Calculated properties

Au2 Ga1 Rh1 Sc4 in R-3m, pressure: 4.5 GPa; DFT-PBEsol; mean atomic volume 17.5 Å³/atom
S1 Sc6 Sn2 in P-3m1; BEEF-vdW; mean atomic volume 22.1 Å³/atom
Dy2 O2 Sb1 in I4/mmm; MACE-MPA-0 (machine-learned potential); mean atomic volume 19.8 Å³/atom
CrPt6Cu in P4/mmm, P4/mmm order with 67% unlike pairs; DFT-PBEsol; mean atomic volume 14.2 Å³/atom
Al5 Ru2 Ta1 in I4/mmm, pressure: 6 GPa; PET-OMAD-S (machine-learned potential); mean atomic volume 14.2 Å³/atom
NiAs-type titanium(II) telluride in P6_3/mmc, pressure: 1.5 GPa; PET-OMAD-S (machine-learned potential); mean atomic volume 20.2 Å³/atom [experiment: TiTe (P63/mmc) at ambient pressure: volume 20.34 Å³/atom (diffraction)]
Al1 B3 Sb4 in R3m; DFT (r2SCAN); mean atomic volume 20.8 Å³/atom
In1 Mo1 O2 in R-3m; DFT-PBEsol; mean atomic volume 12.9 Å³/atom
Ga3Al5N8 in Pm, Pm order with 58% unlike pairs; SevenNet-0+D3(BJ) (machine-learned potential); mean atomic volume 10.8 Å³/atom
Cu3 Ga5 Ru1 in I-4m2, pressure: 20 GPa; rMS-RPBEl; mean atomic volume 13.7 Å³/atom
C7H7NO2S4 in P2_1/c, pressure: 2 GPa; rVV10; mean atomic volume 10.9 Å³/atom [experiment: C7H7NO2S4 (P21/c) at ambient pressure: volume 11.97 Å³/atom (100 K, diffraction)]
Cu3 Ge1 Te4 in I-42m; DFT-PBEsol; mean atomic volume 25.5 Å³/atom
Cu2GaAlSe4 in C2; DFT (r2SCAN); mean atomic volume 21.7 Å³/atom
TaW2SiGe in Pmc21; DFT-PBEsol; mean atomic volume 15.2 Å³/atom
Ga4 Sb2 Sn1 Te1 in Fmm2; MACE-MPA-0 (machine-learned potential); mean atomic volume 30.2 Å³/atom
zinc metagermanate in Amm2; rigid-ion Morse (force field); mean atomic volume 14.0 Å³/atom
gallium monoselenide in I4/mmm; PBEsol+D3(BJ); mean atomic volume 19.2 Å³/atom [experiment: GaSe (P63/mmc): volume 24.13 Å³/atom (diffraction)]
Hf1 Ir1 Li1 Si1 in F-43m; TPSS; mean atomic volume 14.5 Å³/atom
Al1 Pt1 V1 in P6_3/mmc, spin polarisation off; DFT (r2SCAN); mean atomic volume 14.3 Å³/atom
TaMo2Pt2Al4 in C222, at 4 GPa; DFT-PBEsol; mean atomic volume 15.0 Å³/atom
La1 Li1 Te2 in R-3m; hybrid DFT (HSE06); mean atomic volume 31.5 Å³/atom
Pb3Hg2SSe4 in R3m; DFT (r2SCAN); mean atomic volume 26.5 Å³/atom
Ag2 Br1 Cl3 Cs3 I1 in I-4m2; hybrid DFT (HSE06); mean atomic volume 39.9 Å³/atom
H6 Mg2 Ru1 in Fm-3m, pressure: 12 GPa; WC; mean atomic volume 7.0 Å³/atom